crystal & symmetry & case & functional & remark & computed E_gap [eV] & experiment \\
\hline
trigonal Hf9Cd3CN2 & P-3m1 & - & HSE06 & - & 0.00 & - \\
cubic Pb2FeNbO6 & Fm-3m & - & LAK & not the ground state & 1.43 & PbFe0.5Nb0.5O3 (perovskite, Cm): band gap = 2.67 eV (ceramic) \\
Ti3Nb2V2N7 & R3m & - & AM05 & - & 0.00 & - \\
C10H6Tl2F4N4 & C2/m & at 2 GPa & rVV10 & - & 1.32 & - \\
trigonal ordered Ga0.75Al0.25Te0.25Se0.75 & P3m1 & +1.5% biaxial strain in the (0001) plane, other dimensions held & r2SCANh & - & 1.21 & - \\
orthorhombic ordered Ba2.5Sr1.5CaZn & Imm2 & - & HSE06 & - & 0.00 & - \\
Pt4Ni3PdAu4In4 & I4mm & - & HSE06 & - & 0.00 & - \\
tetragonal ordered NaIn0.5Al0.5Se2 & I-4 & - & HSE06 & - & 3.00 & - \\
scheelite-type PbWO4 & I41/a & +0.5% uniaxial strain along [001] & HSEsol & - & 4.45 & unstrained PbWO4 (scheelite, I41/a): band gap = 3.9 eV \\
monoclinic C6I2N4S2 & P2_1/c & at 6 GPa & HSE06+D3(BJ) & - & 0.78 & - \\
tetragonal ordered Ba0.25Sr0.25Ca0.5Te2 & P422 & - & PBEsol+D3(BJ) & - & 0.15 & - \\
L21 MnFe2Si & - & +3% biaxial strain in the (001) plane & LDA & - & 0.00 & - \\